Computed values

DFT (LDA) predicts that HfTiSe2Te2 (space group P2/m, monoclinic) (remark: doubtful: it includes the strain energy of another functional's geometry) has a formation energy of -1.0 eV atom⁻¹. DFT (r2SCAN) gives chalcopyrite MgSiAs2 a calculated bandgap of 1.5 eV. When MgSiAs2 (I-42d) is measured, the optical gap is 1.83 eV (at an unstated temperature). PBEsol+D3(BJ) gives a neutral I vacancy in demicheleite-(I) (BiSI) (space group Pnma) (24-atom cell, from the pure elements) (remark: doubtful: it relaxed to a cell whose proportions differ from the given one's by over 8%) a defect formation energy of 3.1 eV. DFT-PBE predicts that Ba2H3NO6 (space group P-62m, hexagonal) has a cell length a of 7.058 Å, a c lattice constant of 3.855 Å, a mass density of 3.870 g cm⁻³, a mean distance to the closest neighbouring atom of 1.382 Å and a mean nearest-neighbour (NN) distance of barium for a coordination number of 15 of 2.980 Å. In the lab, it shows a = 6.907, c = 3.803 Å (single crystal, single-crystal X-ray diffraction). DFT-PBE predicts that a neutral missing Ga atom (VGa) (site 4 of 4) in Ga4Al2N5P (space group P3m1, trigonal) (supercell size: 36 atoms, reference: pure elements) has a defect formation energy of 5.2 eV. PBE0@PBE gives the (10-10) face of wurtzite ZnS (film 10.0 angstroms in thickness) an ionization energy of 7.2 eV. As measured, ZnS (phase not stated) has an ionisation energy of 7.6 eV. DFT-PBE gives H4FeO2Cl2 (space group C2/m) a largest on-site spin moment of 3.568 μB. PET-OMat-S (machine-learned potential) gives TaGa2Al (space group I-4m2) a C44 of 74.83 GPa, a VRH Poisson's ratio of 0.251, a polycrystalline longitudinal sound velocity of 5.144 km/s, a speed of sound (shear waves, polycrystal) of 2.966 km/s and a θ_D from elastic constants of 389.2 K. HSE06@PBE predicts that B6P5As (space group Cm, monoclinic) has a calculated largest gap near E_F of 1.875 eV and a calculated HOMO-LUMO energy gap ΔE_HL of 1.875 eV. PBE+D3(BJ) predicts that AgP2SbSe6 (space group C2, monoclinic) has a hole conductivity effective mass (directional harmonic mean) of 0.745 m_0. HSE06@PBE predicts that the (11-20) face of ordered Cd0.5Zn0.5Se (space group R3m, rhombohedral) (film 4.1 angstroms in thickness) has a calculated minimum vertical band gap of 3.003 eV. Experimentally, bulk Cd0.5Zn0.5Se (alloy, F-43m) has a band gap of 2.1 eV (experimental value quoted from Adachi's 2009 compilation). DFT-PBEsol gives LaB2 (space group Fmmm, orthorhombic) a volume of 18 Å³/atom. PBEsol+D3 predicts that the (11-20) surface of Mg3P2 (space group P-3m1) (6.2 Å film) has an E_vac − E_CBM of 3.8 eV. RPBE predicts that ordered Mg0.5Cd0.5Se (space group I-42d, tetragonal) (remark: doubtful: it includes the strain energy of another functional's geometry) has a formation energy of -0.9 eV atom⁻¹. DFT (LDA) predicts that SnPbZrTiO6 (space group Pmm2) (remark: doubtful: it includes the strain energy of another functional's geometry) has a formation energy of -2.7 eV atom⁻¹. PET-OMat-S (machine-learned potential) gives ordered Hf0.2Zr0.8 (space group P-6m2, hexagonal) a Hill-averaged shear modulus G_H of 35.45 GPa, a Young's modulus (Voigt–Reuss–Hill average) of 94.26 GPa, a C11 of 137.9 GPa, a C12 of 69.86 GPa, a C13 of 62.02 GPa and a C33 of 167.0 GPa. hybrid DFT (HSE06) gives the (110) surface of Sb4Se3Te3 (space group P-1) (7.0 Å film) an E_vac − E_CBM of 4.1 eV. DFT (r2SCAN) predicts that the (110) face of Cs (space group Fm-3m, cubic) (film 16.1 angstroms in thickness) has a vacuum work function of 2.0 eV. When Cs (bcc, Im-3m) is measured, the work function is 2.18 eV (single crystal, (110) face). PBE+D3(BJ) predicts that the (10-10) face of AuCu3Sn4 (space group P-3m1, trigonal) (film 3.7 angstroms in thickness) (remark: doubtful: it includes the strain energy of another functional's geometry) has a surface energy σ of 0.9 J m⁻². MACE-MPA-0+D3(BJ) (machine-learned potential) predicts that a neutral Ga self-interstitial (Ga_i) in Ga2AlSb3 (space group P3m1, trigonal) (supercell size: 24 atoms, reference: pure elements) has a defect formation energy of 1.1 eV. PBE+D3(BJ) gives a sheet of InGaS2 (space group R3m) (2 layers) a calculated bandgap of 1.5 eV. DFT-PBEsol gives the (11-20) face of SnSi2Ge3 (space group P3m1, trigonal) (slab thickness 6.1 Å, H-passivated) a calculated minimum vertical band gap of 1.394 eV. DFT-PBE gives InAlO3 (space group C2/m, monoclinic) a mean nearest-neighbour (NN) distance of aluminum for a coordination number of 4 of 1.802 Å. DFT-PBEsol predicts that a neutral missing Hg atom (VHg) (site 1 of 3) in CdHg3Zn2Te6 (space group P3m1, trigonal) (periodic cell with 36 atoms) has an average outward displacement of the defect's nearest neighbors of -0.336 Å and a max. displacement of host atoms of 0.357 Å.